Simulation summary

Sn$_2$In$_2$IBr$_5$ [Cm, No. 8] by PET-MAD-S 1.6 (machine-learned potential) => V/N 37.4 Å³/atom
PtS [P42/mmc], -1.5% uniaxial strain along [100] by DFT-HSE06 => V/N 18.5 Å³/atom [experiment: unstrained PtS (P42/mmc): volume 18.36 Å³/atom (diffraction)]
AlCoRu [Cmcm, No. 63], (001) in-plane biaxial strain of -0.8% by HSE12 => V/N 13.1 Å³/atom
GaAl3N4 [P3m1], -0.75% uniaxial strain along [0001] by DFT-r2SCAN => V/N 10.6 Å³/atom
GaIrZrMg [F$\bar{4}$3m, No. 216] by DFT-PBEsol => V/N 16.2 Å³/atom
Cu$_2$ZrNb [P4mm, No. 99] by DFT-r2SCAN => V/N 16.2 Å³/atom
Zn$_2$BeCdS$_4$ [R3m, No. 160] by DFT-PBEsol => V/N 19.2 Å³/atom
Hg$_3$Zn$_3$Se$_5$Te [P3m1, No. 156] by DFT (LDA) => V/N 25.8 Å³/atom
Si$_4$GeSn$_3$ [P2, No. 3], +2.4% [001] uniaxial strain by DFT-r2SCAN => V/N 25.8 Å³/atom
AlInN$_2$ [R$\bar{3}$m, No. 166], (11$\bar{2}$0) in-plane biaxial strain of +1.6% by DFT (LDA) => V/N 10.5 Å³/atom
Al$_5$P$_4$As [Imm2, No. 44], under an applied pressure of 2 GPa by DFT-r2SCAN => V/N 20.5 Å³/atom
AgYSe$_2$ [C2/m, No. 12] by SevenNet-l3i5 (machine-learned potential) => V/N 26.4 Å³/atom
CaCoOS [Cmc21] by SevenNet-l3i5 (machine-learned potential) => V/N 16.9 Å³/atom
wurtzite ZnTe [P6$_3$mc, No. 186] by rev-vdW-DF2 => V/N 29.6 Å³/atom [experiment: volume 27.59 Å³/atom (diffraction)]
NaZnSH [R-3m] by DFT-r2SCAN => V/N 16.5 Å³/atom
GaPtSc [P6$_3$/mmc, No. 194] by r2SCAN+SOC => V/N 17.0 Å³/atom
Ti5Mo [Cmmm] by OFR2 => V/N 16.6 Å³/atom
Mn2AsPSe8 [P-1] by rVV10 => V/N 22.3 Å³/atom
SnSi$_2$ [P2/m, No. 10] by DFT-PBEsol => V/N 24.4 Å³/atom
V$_3$HfCN$_2$ [Imm2, No. 44] by r2SCAN+SOC => V/N 10.7 Å³/atom
BiO$_2$ [C2/c, No. 15], +3% [001] uniaxial strain by TM => V/N 14.3 Å³/atom [experiment: unstrained BiO2 (C2/c): volume 13.98 Å³/atom (diffraction)]
SiGe [R-3m] by PET-OMat-S (machine-learned potential) => V/N 22.0 Å³/atom
PtMn$_2$Ge [P4/mmm, No. 123], -2.4% [100] uniaxial strain by HSE12 => V/N 15.6 Å³/atom
VHfCN [Pmn2$_1$, No. 31] by DFT-r2SCAN => V/N 10.9 Å³/atom
In$_4$RbI$_5$ [I4/m, No. 87], (001) in-plane biaxial strain of +2.25% by DFT (LDA) => V/N 40.6 Å³/atom
Pt$_3$MoMg$_2$ [P4/mmm, No. 123] by DFT-PBEsol => V/N 15.2 Å³/atom
Ag$_2$BaP$_4$ [Fddd, No. 70] by DFT-HSE06 => V/N 23.2 Å³/atom
Heusler MnCo2Si [Fm-3m], +0.5% biaxial strain in the (001) plane by DFT-PBEsol => V/N 10.8 Å³/atom [experiment: unstrained MnCo2Si (Fm-3m): volume 11.09 Å³/atom (diffraction)]
YNaS$_2$ [R3m, No. 160] by DFT-PBEsol => V/N 22.6 Å³/atom [experiment: YNaS2 (R-3m): volume 22.49 Å³/atom (302 K, diffraction)]
Rb2MgGeTe4 [I-42m], -1.6% biaxial strain in the (100) plane by DFT-r2SCAN => V/N 35.1 Å³/atom
Y$_3$GdO$_4$F$_4$ [Cm, No. 8] by SevenNet-0 (machine-learned potential) => V/N 13.7 Å³/atom
LiC$_2$S$_2$ [C2/m, No. 12] by DFT-PBEsol => V/N 18.0 Å³/atom